DFT results

Sr$_3$RuSe$_6$ in R$\bar{3}$c, rhombohedral / PBEsol / mean atomic volume: 24 A^3/atom
CaC$_4$O$_4$ in I4$_1$/amd, tetragonal, +1.6% uniaxial deformation along [100] / r2SCAN / mean atomic volume: 14 A^3/atom
InBi$_3$Se$_2$Te$_4$ in Imm2, orthorhombic / r2SCAN / mean atomic volume: 31 A^3/atom
SiH4 in I-43m / rVV10 (remark: doubtful: two programs disagree under rVV10) / mean atomic volume: 12 A^3/atom
CrAu$_3$ in Pm$\bar{3}$m, cubic, -2% (001) biaxial strain / PET-OMat-S (machine-learned potential) / mean atomic volume: 17 A^3/atom
BaYFeNiO5 in P4mm / r2SCAN / mean atomic volume: 13 A^3/atom
Sn$_2$Ge$_3$Se$_5$ in Immm, orthorhombic, +1.5% (001) biaxial strain / PBEsol / mean atomic volume: 24 A^3/atom
Hf$_2$MoPt in P4/mmm, tetragonal / HSE06 / mean atomic volume: 18 A^3/atom
YSc$_2$InP in P4/mmm, tetragonal / SevenNet-0 (machine-learned potential) / mean atomic volume: 26 A^3/atom
In$_2$Ga$_5$N$_6$Sb in R3m, rhombohedral / PET-OMat-S (machine-learned potential) / mean atomic volume: 15 A^3/atom
Ti$_3$Ge in Pm$\bar{3}$n, cubic / mBEEF / mean atomic volume: 16 A^3/atom
Zr3Co2Ga3 in P-62m / r2SCAN / mean atomic volume: 17 A^3/atom
C$_6$H$_4$BrNO$_3$ in P2$_1$/c, monoclinic, under an applied pressure of 2 GPa / HSE06+D3 / mean atomic volume: 11 A^3/atom; vs experiment: C6H4BrNO3 (P21/c) at ambient pressure: volume 12.58 Å³/atom (293 K, diffraction)
Tl$_2$Ti$_2$O$_7$ in C2/m, monoclinic / SevenNet-l3i5 (machine-learned potential) / mean atomic volume: 15 A^3/atom
FeIrPdMn in I-4m2 / PBEsol / mean atomic volume: 13 A^3/atom
MoTiSiC$_3$ in P3m1, trigonal / LAK / mean atomic volume: 12 A^3/atom
Pt$_2$CoSi in Fmmm, orthorhombic / r2SCAN / mean atomic volume: 13 A^3/atom
Ag$_4$SiCO$_6$ in Pm, monoclinic / LDA / mean atomic volume: 12 A^3/atom
K$_2$Sc$_2$Bi$_2$S in I4/mmm, tetragonal / r2SCAN+rVV10 / mean atomic volume: 31 A^3/atom
Ti2GaN in P63/mmc, +1.6% uniaxial strain along [1-100] / PBEsol / mean atomic volume: 13 A^3/atom
Ti$_6$CO$_2$ in P$\bar{3}$1m, trigonal / HSE06 / mean atomic volume: 12 A^3/atom
Tl$_2$Cu$_2$ZrSe$_4$ in C2/m, monoclinic, +0.5% (001) biaxial strain / PET-MAD-S 1.6 (machine-learned potential) / mean atomic volume: 24 A^3/atom
Zr2Si in P-62m / r2SCAN / mean atomic volume: 20 A^3/atom; vs experiment: Zr2Si (I4/mcm): volume 19.39 Å³/atom (diffraction)
LaCuS$_3$ in R$\bar{3}$c, rhombohedral / r2SCAN / mean atomic volume: 20 A^3/atom
Ca$_2$LaBiO$_6$ in R$\bar{3}$, rhombohedral / TM / mean atomic volume: 15 A^3/atom
Sc$_3$Zr$_3$MnSb$_2$ in P$\bar{6}$2m, hexagonal / PBEsol / mean atomic volume: 21 A^3/atom
MgPt$_2$Ni in P4/mmm, tetragonal, AFM, alternating (001) planes / PBEsol / mean atomic volume: 14 A^3/atom
Mn$_2$S$_3$ in R$\bar{3}$c, rhombohedral / PBEsol / mean atomic volume: 14 A^3/atom
Ga5N3As2 in Cm / MACE-MPA-0 (machine-learned potential) / mean atomic volume: 16 A^3/atom
In$_6$TeSe$_2$S$_3$ in P3m1, trigonal, -2% uniaxial deformation along [11$\bar{2}$0] / optPBE-vdW / mean atomic volume: 30 A^3/atom
Sc8Fe3RuPd4 in I4/mmm, +0.5% uniaxial strain along [001] / PBEsol / mean atomic volume: 16 A^3/atom
Ba$_2$SnGeO$_6$ in P4/mmm, tetragonal / r2SCAN / mean atomic volume: 13 A^3/atom